fluorite-type LuH2 (space group Fm-3m) was studied in DFT-LDA, where its longitudinal speed of sound equals 4.38 km/s, its transverse speed of sound equals 2.54 km/s and its Debye temperature equals 387 K. Experiment gives LuH2 (Fm-3m) a Debye temperature of 361 K.
CdSiP$_{2}$ chalcopyrite was studied in rev-vdW-DF2, where its longitudinal speed of sound equals 5.74 km/s, its transverse speed of sound equals 3.14 km/s and its Debye temperature equals 373 K. Measurements on CdSiP2 (I-42d) find a Debye temperature of 282 K (chalcopyrite).
Within r2SCAN meta-GGA, LuNiC$_{2}$ (space group Amm2) is found to have a longitudinal speed of sound of 5.88 km/s, a transverse speed of sound of 3.42 km/s and a Debye temperature of 496 K. Measurements on LuNiC2 (monoclinic CDW superstructure, Cm) find a Debye temperature of 500 K (single crystal, calorimetric, low temperature specific heat).
chalcopyrite CdSnAs2 (space group I-42d) was studied in r2SCAN meta-GGA, where its longitudinal speed of sound equals 4.01 km/s.